1. C4H4GaI3N2 (space group P-1): DFT (LDA) (remark: doubtful: it includes the strain energy of another functional's geometry) heat of formation -0.29 eV/atom
2. Ag3Cs3As2 (space group No. 166): DD-r²SCANH calculated direct gap Eg,dir 2.416 eV
3. BiAs7Se12 (space group No. 6): r²SCAN+D3(BJ) direction-averaged hole mass mh (harmonic mean) 0.779 m0
4. H2Mg2O3 (space group No. 164): BEEF-vdW VRH shear modulus G 30.12 GPa, modulus of elasticity (Hill average) 73.93 GPa, c11 183.1 GPa, c12 55.30 GPa, c13 5.08 GPa
5. Bi (bismuth) (space group No. 62), P21/m symmetry prior to optimization: PET-OMAD-S (machine-learned potential) average volume per atom 32.6 A^3/atom; vs experiment: Bi (R-3m): volume = 35.39 Å³/atom (diffraction)
6. CrHf4C2N3 (space group No. 107): DFT-r2SCAN (remark: not the ground state) net spin moment 0.26 μB per atom
7. AuRh5 (space group No. 123): DFT-PBEsol near-Fermi-level density of states (DOS, window half-width ≈ 0.2 eV) 1.356 states/eV per atom
8. In3Al4As6Sb (space group Imm2): PET-MAD-S 1.6 (machine-learned potential) lowest zone-center optical phonon frequency (negative if imaginary) 37.26 cm-1
9. TiWCo5CuAl4 (space group Pmmm): DFT-PBEsol average volume per atom 12.1 A^3/atom
10. NpCs2Br6 (space group No. 225): DFT-HSE06 (remark: not the ground state) highest spin moment of any atom 3.123 μB
11. MnAl (manganese aluminum) (space group No. 123), uniaxial strain ε = -1.5% along [001]: MACE-MPA-0 (machine-learned potential) energy difference ΔE with respect to the unstrained lattice 0.988 meV/atom, applied uniaxial stress (σ > 0 for tension) -1.522 GPa
12. Al2GaInP2SbAs (space group No. 8), ε_biax = -3% in the (010) plane, all other strains zero: DFT-r2SCAN mean NN distance 2.418 Å, minimum first-shell distance around Ga 2.409 Å, longest Ga bond length in the first coordination shell 2.530 Å